Calculated properties

hybrid DFT (HSE06) predicts that NaTe (C2/m) has a computed smallest direct gap of 1.353 eV. PET-MAD-S 1.6 (machine-learned potential) gives SnGe5N8 (F-43m) a lowest optical phonon at the zone centre (negative if imaginary) of 152.5 cm⁻¹, a mean lattice thermal conductivity at 300 K of 29.81 W/(m K) and a mean lattice thermal conductivity at 300 K with a single isotope of each element of 31.53 W/(m K). DFT-PBEsol predicts that B4N2PAs (R3m) (+1.6% uniaxial strain along [11-20]) (remark: without LO-TO splitting) has a highest zone-center phonon frequency of 1067 cm-1. rVV10 predicts that BiSb3STe5 (Pm) (remark: doubtful: differences from other cells or methods may come from unequal k-meshes, smearings or other settings; without LO-TO splitting) has a highest zone-center phonon frequency of 165 cm-1. DFT (r2SCAN) predicts that MgP4 (P21/c) (at a pressure of 10 GPa) has a longest distance from Mg to its first shell of neighbours of 2.696 Å and a change in volume of -11.40 %. DFT (r2SCAN) predicts that CaPbF4 (P4/mmm) has a computed band gap of 4.82 eV. DFT (r2SCAN) gives InGa2BN4 (R3m) (remark: without LO-TO splitting) a highest zone-center phonon frequency of 1138 cm-1. DFT (r2SCAN) gives CaCdCu4O6 (Pmm2) (-3% biaxial strain parallel to (100)) (remark: doubtful: two programs disagree under PBEsol) a mean distance to the nearest neighbour of 1.922 Å and a shortest distance from Cu to its first shell of neighbours of 1.851 Å. SevenNet-0 (machine-learned potential) gives Zn2C (P63/mmc) a volume of 13.7 Å³/atom. LDA (VWN) gives ZnO (R3m) a computed smallest direct gap of 0.715 eV. In experiments on ZnO (P63mc), the band gap is 3.2 eV (300 K). DFT-PBEsol gives Y3Au2Ga (P4/mmm) an elastic constant C33 of 119.2 GPa, an elastic constant C44 of 40.81 GPa, a Drude plasma energy (mean over directions) of 3.897 eV, a Drude plasma energy (in the basal plane) of 4.116 eV, a Drude plasma energy (along c) of 3.417 eV and a resistivity times mean free path, ρλ (mean over directions) of 16.80 10⁻¹⁶ Ω m². DFT-PBEsol gives CsGaGeSeS3 (P1) a mean electron effective mass of 0.34 m_e. hybrid DFT (HSE06) gives BN (P-6m2) (uniaxially strained by +1.5% along [0001], zero transverse strain) a computed band gap of 5.68 eV. Experiment gives unstrained BN (P-6m2) an optical gap of 6.04 eV (deep-UV cryogenic micro-photoluminescence of the exciton). DFT-PBEsol gives VCo3Ga4 (P4/mmm) a formation energy of -0.29 eV/atom. PET-OMAD-S (machine-learned potential) gives Au2SiBi2 (P21/m) an elastic Debye temperature of 95.89 K. r2SCAN+rVV10 gives SnSiO4 (P2/c) a formation energy of -2.39 eV/atom. DFT (r2SCAN) predicts that Sn2HfSiO8 (Cmmm) has a hole mass (harmonic mean over directions) of 1.801 m_e. hybrid DFT (HSE06) predicts that K2CdSiTe4 (I-42m) has a formation energy of -0.72 eV/atom. DFT-PBEsol gives CaCuTeF (P4/nmm) (+0.75% biaxial strain parallel to (001)) a lowest optical phonon at the zone centre (negative if imaginary) of 37.95 cm⁻¹. r2SCAN-L predicts that ZrVAg (P4/nmm) has a volume of 18.0 Å³/atom. SevenNet-0 (machine-learned potential) predicts that CsRhF6 (R-3) has a volume of 18.8 Å³/atom. DFT-PBEsol gives CoCuAl2 (P4/mmm) (remark: without LO-TO splitting) a highest zone-center phonon frequency of 362 cm-1. hybrid DFT (HSE06) gives Cu2MgSiSe2Te2 (Fmm2) a volume of 25.0 Å³/atom. vdW-DF3-opt2 gives Cs3RbPd2Te2Se2 (P1) a volume of 34.1 Å³/atom. r2SCAN+rVV10 gives InSiTe3 (P-31m) a computed smallest direct gap of 0.951 eV. DFT-PBEsol gives ScHfP2 (P4/mmm) (remark: without LO-TO splitting) a highest zone-center phonon frequency of 364 cm-1. DFT (r2SCAN) gives Cd4S3Te (Cmmm) a volume of 22.2 Å³/atom. r2SCAN+rVV10 predicts that Tl2ICl (Pm) has a volume of 34.5 Å³/atom. vdW-DF-cx predicts that Li2CdSiSe4 (I-4) has a lowest optical phonon at the zone centre (negative if imaginary) of 48.15 cm⁻¹. DFT (r2SCAN) gives PtPbF6 (R-3) a mean electron effective mass of 1.21 m_e. SCAN gives Be2Cd3STe4 (Imm2) (remark: doubtful: it includes the strain energy of another functional's geometry) an energy of mixing from Be5STe4 and Cd5STe4 in the Imm2 structure of 19.48 meV/atom. EAM (force field) predicts that Co2Al3 (P-3m1) has a lowest optical phonon at the zone centre (negative if imaginary) of 104.2 cm⁻¹.